With SCAN, we obtain for ordered W0.5Mo0.5Co3 [P-6m2, No. 187] (P = 10 GPa) a near-Fermi-level density of states (DOS, window half-width ≈ 0.2 eV) of 0.612 states/eV per atom, a spin polarization P close to the Fermi level of 18.55 % and a maximum local spin moment of 0.623 Bohr magnetons.
Calculations on PbHfO2S [P4/mmm, No. 123] (P = 12 GPa) with GGA-PBE yield a volume change of -8.449 %.
Calculations on Mg4HfSiO8 [C2/m, No. 12] (P = 12 GPa) with r²SCAN (remark: doubtful) yield a hole effective mass mh* harmonically averaged over directions of 3.281 mₑ.
Calculations on MnP-type nickel monosilicide (P = 10 GPa) with GGA-PBEsol yield a longest Si–X distance (X = first-shell neighbor) of 2.614 Å and a volume change of -4.800 %.
In experiments on unstrained AlAs (F-43m), the volume is 22.67 Å³/atom (diffraction). Calculations on wurtzite aluminum arsenide [P6_3mc, No. 186] ((0001) plane strained biaxially by +3%) with SCAN yield a cell volume per atom of 23.9 Å³/atom.
Calculations on barium gallium tantalum oxide (Ba4GaTaO8) [C2/m, No. 12] with GGA-PBEsol (remark: doubtful: it includes the strain energy of another functional's geometry) yield a heat of formation of -2.80 eV/atom.
When CsCdF3 (Pm-3m) is measured, the bulk modulus is 63.31 GPa (perovskite (cubic), 298 K, adiabatic, ultrasonic pulse). Calculations on perovskite cesium cadmium fluoride with PBE+U yield a bulk modulus of 54 GPa.
With PW91, we obtain for strontium scandium rhenium oxide (Sr2ScReO6) [Fm-3m, No. 225] (remark: doubtful) a spin polarization P close to the Fermi level of 28.08 % and a maximum local spin moment of 0.406 Bohr magnetons.
Calculations on calcium aluminum hafnium oxide (CaAl2HfO6) [Imm2, No. 44] (P = 12 GPa) with GGA-PBE yield a longest Ca–X distance (X = first-shell neighbor) of 2.355 Å and a volume change of -6.042 %.
Calculations on gallium phosphide [R-3m, No. 166] (P = 12 GPa) with DFT-LDA yield a volume change of -10.54 %.
Calculations on Pt2ZnCoO4 [P2/m] with GGA-PBEsol yield a heat of formation of -0.88 eV/atom.
Calculations on RuNiGeSi [Pm, No. 6] with SevenNet-0 (machine-learned potential) yield a softest optical mode frequency at q = 0 (negative if unstable) of 84.94 cm⁻¹.